First-principles data

[DFT (PBE)] cubic Y2O3 (Ia-3): cell volume per atom = 15.1 Å3/atom; vs measured: volume = 14.81 Å³/atom (diffraction)
[DFT-LDA] MgLaAlO4 (I4mm): calculated minimum direct energy gap = 2.420 eV
[DFT (PBEsol)] SnSiGe2 (R3m), -1% biaxial strain in the (10-10) plane: c = 20.06 Å, D_calc = 4.949 g/cm3, mean nearest-neighbour (NN) spacing = 2.451 Å, smallest first-neighbour distance of germanium = 2.381 Å, distance from germanium to the furthest atom in its first coordination sphere = 2.625 Å, strain component in the direction normal to (10-10) = 0.654 %
[B3PW91] ordered AlP0.5As0.5 (P-4m2): calculated minimum direct energy gap = 2.721 eV
[PBE0@PBE] Ge3N4 (I-43d): calculated energy band gap = 4.04 eV
[HSE06@PBE] 2H-SnS2 (P-3m1), (0001) biaxial strain, ε_∥ = +2.4%, ε_⊥ = 0: calculated minimum direct energy gap = 2.070 eV; vs measured: unstrained SnS2 (CdI2 type (C6), P-3m1): smallest direct gap = 2.88 eV (direct transition, optical absorption)
[SCAN] γ-TiAl (remark: doubtful: it includes the strain energy of another functional's geometry): energy relative to the P-6m2 phase = -158.5 meV/atom
[PET-MAD-S 1.6+D3(BJ) (machine-learned potential)] B6O (R-3m), uniaxial strain ε = -0.8% along [1-100]: strain-induced change in total energy = 0.669 meV/atom, uniaxial stress (+ tensile, − compressive) = -3.946 GPa